When hafnium titanium silicide (HfTiSi) (I4/mmm, #139) is calculated with DFT-PBEsol, the computed band gap is 0.00 eV.

We ran DFT (r2SCAN) on intermetallic Y3Ir (Pnma, #62) and found that its computed band gap is 0.00 eV. When it is measured, the band gap is 0 eV (metallic, no gap).

When copper monotelluride (F-43m, #216) is calculated with r²SCAN+rVV10, the computed band gap is 0.00 eV.

We ran DFT (r2SCAN) on Eu3MgSi2O8 (C2/c, #15) and found that its computed band gap is 0.79 eV.

We ran G0W0 with spin-orbit coupling on barium lead sulfide (BaPb2S3) (P-3m1, #164) and found that its computed band gap is 1.59 eV.

We ran hybrid DFT (HSE06) on titanite-type CaAlTaO5 and found that its computed band gap is 5.61 eV.

We ran DFT-PBEsol on intermetallic BaPd2Al2 (I4/mmm, #139) and found that its computed band gap is 0.00 eV.

When Bi(CO3)(OH) (Pna21, #33) is calculated with DFT (r2SCAN), the computed band gap is 4.10 eV.

We ran r²SCAN+rVV10 on Ba2Cd3Bi4 (Cmce) and found that its computed band gap is 0.00 eV.

We ran hybrid DFT (HSE06) on rubidium hexafluorotantalate (R-3, #148) and found that its computed band gap is 8.64 eV.

When barium squarate (I4/mcm, #140) is calculated with hybrid DFT (HSE06), the computed band gap is 4.18 eV.

When barium copper arsenide (BaCu4As2) (Cmmm, #65) is calculated with r²SCAN+rVV10, the computed band gap is 0.00 eV.

When RbLuO2 (R-3m) is calculated with r²SCAN+rVV10, the computed band gap is 3.73 eV.

When Ga3AlSn4O4(BO3)4 (P-1, #2) is calculated with DFT (r2SCAN), the computed band gap is 3.38 eV.

When intermetallic Li2CaSn (Fm-3m, #225) is calculated with hybrid DFT (HSE06), the computed band gap is 0.06 eV.

When InGaTeO6 (P312, #149) is calculated with hybrid DFT (HSE06), the computed band gap is 3.45 eV.